When tetragonal V5Mo4Ni (space group P4/mmm, No. 123) is calculated with r2SCAN + SOC, the magnetic anisotropy constant is -0.054 MJ/m³ and the magnetic anisotropy energy is -0.016 meV per magnetic atom. We ran r2SCAN + SOC on V5CrGa2 (space group I4/mmm) and found that its magnetic anisotropy constant is -0.17 MJ/m³. When tetragonal Ni6ZnIn (space group P4/mmm, No. 123) is calculated with r2SCAN + SOC, the magnetic anisotropy constant is 0.090 MJ/m³, the magnetic anisotropy energy is 0.0088 meV per magnetic atom, the magnetic anisotropy field is 0.75 T, the magnetic hardness parameter is 1.12 and the bound on the energy product is 18 kJ/m³. When NiPd5Se (space group P4/mmm) is calculated with r2SCAN + SOC, the magnetic anisotropy constant is 0.055 MJ/m³ and the magnetic anisotropy energy is 0.037 meV per magnetic atom. We ran r2SCAN + SOC on rhombohedral V3Fe2Al2 (space group R-3m, No. 166) and found that its magnetic anisotropy constant is -0.15 MJ/m³ and its magnetic anisotropy energy is -0.017 meV per magnetic atom. We ran r2SCAN + SOC on orthorhombic Sc2Fe2Ga (space group Immm, No. 71) and found that its magnetic anisotropy constant is 0.15 MJ/m³ and its magnetic anisotropy energy is 0.040 meV per magnetic atom. We ran r2SCAN + SOC on CrPt6Zn (space group P4/mmm) and found that its magnetic anisotropy constant is -1.33 MJ/m³ and its magnetic anisotropy energy is -0.98 meV per magnetic atom. When tetragonal FeNiRh6 (space group P4/mmm, No. 123) is calculated with r2SCAN + SOC, the magnetic anisotropy constant is -0.45 MJ/m³ and the magnetic anisotropy energy is -0.15 meV per magnetic atom. When orthorhombic PbBiFeTiO6 (space group Imm2, No. 44) is calculated with r2SCAN + SOC, the magnetic anisotropy constant is 0.049 MJ/m³ and the magnetic anisotropy energy is 0.041 meV per magnetic atom. We ran r2SCAN + SOC on cubic ZrCoCuAl (space group F-43m, No. 216) and found that its magnetic anisotropy constant is -0.19 MJ/m³ and its magnetic anisotropy energy is -0.071 meV per magnetic atom. When TiTa3Fe8 (space group R3m) is calculated with r2SCAN + SOC, the magnetic anisotropy constant is -4.12 MJ/m³ and the magnetic anisotropy energy is -0.52 meV per magnetic atom. We ran r2SCAN + SOC on tetragonal Y2VIr4Si3 (space group P-4m2, No. 115) and found that its magnetic anisotropy constant is 0.20 MJ/m³ and its magnetic anisotropy energy is 0.21 meV per magnetic atom. We ran r2SCAN + SOC on orthorhombic ScV4Si3 (space group Amm2, No. 38) and found that its magnetic anisotropy constant is 0.081 MJ/m³ and its magnetic anisotropy energy is 0.014 meV per magnetic atom. When beta-FeB (space group Pnma, No. 62) is calculated with r2SCAN + SOC, the magnetic anisotropy constant is 0.33 MJ/m³ and the magnetic anisotropy energy is 0.034 meV per magnetic atom. When it is measured, the magnetic anisotropy constant is 0.4 MJ/m³ (an effective constant for the orthorhombic crystal, at room temperature). When V2FeNi9 (space group P4/mmm) is calculated with r2SCAN + SOC, the magnetic anisotropy constant is 0.29 MJ/m³, the magnetic anisotropy energy is 0.058 meV per magnetic atom, the magnetic anisotropy field is 1.3 T, the magnetic hardness parameter is 1.08 and the bound on the energy product is 61 kJ/m³. We ran r2SCAN + SOC on tetragonal Ti2FeNiPd2Al2 (space group P-4m2, No. 115) and found that its magnetic anisotropy constant is 0.081 MJ/m³ and its magnetic anisotropy energy is 0.056 meV per magnetic atom. When monoclinic MnNi4Al (space group C2/m, No. 12) is calculated with r2SCAN + SOC, the magnetic anisotropy constant is 0.54 MJ/m³ and the magnetic anisotropy energy is 0.23 meV per magnetic atom. We ran r2SCAN + SOC on tetragonal Zr4NbFe5 (space group P4/mmm, No. 123) and found that its magnetic anisotropy constant is 0.16 MJ/m³ and its magnetic anisotropy energy is 0.031 meV per magnetic atom. We ran r2SCAN + SOC on Ti2VAl3 (space group Cmmm) and found that its magnetic anisotropy constant is 0.046 MJ/m³ and its magnetic anisotropy energy is 0.027 meV per magnetic atom. When tetragonal MoFe2Rh5 (space group I4/mmm, No. 139) is calculated with r2SCAN + SOC, the magnetic anisotropy constant is -1.29 MJ/m³ and the magnetic anisotropy energy is -0.44 meV per magnetic atom. When hexagonal Nb6FeP2 (space group P-62m, No. 189) is calculated with r2SCAN + SOC, the magnetic anisotropy constant is 0.17 MJ/m³ and the magnetic anisotropy energy is 0.15 meV per magnetic atom. We ran r2SCAN + SOC on tetragonal Ni8Pd (space group I4/mmm, No. 139) and found that its magnetic anisotropy constant is 0.15 MJ/m³, its magnetic anisotropy energy is 0.012 meV per magnetic atom, its magnetic anisotropy field is 0.53 T, its magnetic hardness parameter is 0.61 and its bound on the energy product is 105 kJ/m³. We ran r2SCAN + SOC on monoclinic MnFeP2 (space group P21/m, No. 11) and found that its magnetic anisotropy constant is 0.14 MJ/m³ and its magnetic anisotropy energy is 0.020 meV per magnetic atom. We ran r2SCAN + SOC on V2Mn4Al3 (space group P-3m1) and found that its magnetic anisotropy constant is -0.30 MJ/m³ and its magnetic anisotropy energy is -0.040 meV per magnetic atom.